| Crystal | Space group | Case | measured | Functional | Result |
|---|---|---|---|---|---|
| Te₂SeI₂ | No. 166 | - | - | optB86b-vdW | density 5.81 g/cm³; states at Fermi level 0.798 per eV per atom |
| SnCsCl₃ | No. 62 | - | - | r2SCAN+rVV10 | energy of formation -1.70 eV/atom |
| TaRhO₄ | No. 109 | (100) slab | - | r2SCAN+rVV10 | ionization energy 6.37 eV |
| SnInRh | No. 139 | - | - | DFT (r2SCAN) | volume 21.1 Å³/atom |
| thortveitite-type Zn₂P₂O₇ | - | - | - | hybrid DFT (HSE06) | calculated least direct gap 6.53 eV |
| Zn₃S₂F₂ | No. 15 | - | - | r2SCAN+rVV10 | net moment 0.00 μB/atom |
| PaC | No. 225 | - | - | r2SCAN+rVV10 | volume 16.3 Å³/atom |
| copper–zirconium alloy (Zr content: 0.15%, grain size: 120 nm, boundary type: Σ5(310)) | - | - | - | PBE with saddles | activation energy of the metal in the covered boundary 1.35 eV; solute left in the grains 0.054 at%; segregation energy -1.63 eV; log10 of the lifetime in hours 6.38 |
| NiBaRbF₇ | No. 9 | - | - | r2SCAN+U | calculated band gap 1.14 eV |
| K2AgP | Cmcm | - | volume 28.14 Å³/atom (diffraction) | r2SCAN+rVV10 | volume 27.4 Å³/atom |
| P-doped Si(001) with −1% applied strain in As ambient (Δμ_As = 0 eV) | - | - | - | DFT (r2SCAN) | clearing potential -0.975 eV; mean surface stress 1.85 N/m; distance to a phase boundary 0.97 eV; segregation energy -0.330 eV |
| Sc₄C₂PI | No. 194 | - | - | r2SCAN+rVV10 | volume 17.2 Å³/atom |
| GaBaSiH | No. 156 | - | volume 21.11 Å³/atom (diffraction) | r2SCAN+rVV10 | volume 20.4 Å³/atom |
| SnCa₂Se₃ | No. 44 | start: r²SCAN | - | GW (G₀W₀@r2SCAN) | calculated band gap 2.04 eV |
| PtY₃TeI₂ | No. 160 | - | - | r2SCAN+rVV10 | barrier to sliding 1.27 meV/Å²; barrier to sliding, at the harder gap if there are two 1.27 meV/Å² |
| Ba3CaTe2S3 | P63/mcm | - | - | DFT (r2SCAN) | net moment 0.00 μB/atom |
| Ca₄SrO₅ | No. 87 | - | - | evGW0 from r2SCAN | least direct gap by evGW0 6.70 eV |
| Ga₄Mo₂Mg | No. 139 | - | - | DFT (r2SCAN) | volume 16.2 Å³/atom |
| In₃Lu₂Ba | No. 139 | - | - | DFT (PBE) | density 6.82 g/cm³; energy above competing phases 139 meV/atom; cohesive energy 3.14 eV/atom |
| copper bound at the gallium site in silica of chabazite topology with 2 Ge | - | - | - | PBE-D4 | binding of CO 149 kJ/mol; binding of N2 70.3 kJ/mol; binding of CO2 41.0 kJ/mol; largest sphere that passes 3.0 Å |
| Al₇Pt₂Ti | No. 139 | - | - | DFT (r2SCAN) | net moment 0.00 μB/atom |
| MoS2: monolayer MoS2 with 3 Mo removed, structure a89f1d | - | - | - | PBEsol | energy from the start -0.14 eV |
| F–Si(O)–NH–Si–CH₃ dimer system subjected to +1% applied strain | - | - | - | DFT (PBE) | strain and crowding energy 0.63 eV per dimer |
| Sn₂Rb₂O₃ | No. 74 | - | - | DFT (r2SCAN) | calculated band gap 1.79 eV |